Calculated properties

## antiperovskite Y3TlC(210) surface (Pm-3m, #221)
DFT-r2SCAN results
surface energy γ: 1.54 J m-2

## CuInSnSe4 (I-4, #82)
DFT-HSE06 results
theoretical band-gap energy: 1.26 eV
lab value: CuInSnSe4 (tetragonal): band gap 0.71 eV

## AgCrSe2 (R3m, #160)
DFT-HSE06 results
theoretical band-gap energy: 1.24 eV
lab value: band gap 0.5 eV (ordered layered phase, single crystal, optical conductivity from reflectivity)

## BaSrMo2O6 (Fm-3m, #225)
PBEsol+DMFT at 600 K results
magnetic-ion PDOS normalized to the total DOS at the poorer DMFT gap edge (0 when the gap is absent or determined by a wide band): 0.00 %

## AuTaS2 (P-6m2)
DFT-r2SCAN results
heat of formation: -0.89 eV per atom

## MgFeGaO4 (Imma, #74)
PBEsol+DMFT at 600 K, paramagnetic results
largest unscreened (instantaneous) local moment along one axis within DMFT: 4.75 Bohr magnetons
largest long-lived local moment of the paramagnet along a single axis from dynamical mean-field theory: 4.73 Bohr magnetons
E_g (DMFT, paramagnetic): 3.9 eV

## PdThS2 (P3m1, #156)
rev-vdW-DF2 results
average volume per atom: 22.8 Å³/atom

## MgCoNi (Amm2, #38)
DFT-r2SCAN results
shear modulus: 61 GPa
Young's modulus E: 158 GPa

## Ti4Sn (P21/m), (100) surface
DFT-r2SCAN results
work function: 4.02 eV

## BiGeTe3 (R-3, #148)
DFT-HSE06 results
theoretical E_g^dir: 0.83 eV

## Sr2P2S6 (P21/c)
r²SCAN+rVV10 results
D_calc: 3.02 g/cc
decomposition energy ΔE_d (compound minus competing phases): -74 meV/atom
crystal binding energy relative to isolated atoms: 4.27 eV per atom

## Hf2Fe3Si(20-23) surface (P63/mmc, #194)
r²SCAN+rVV10 results
surface energy γ: 2.96 J m-2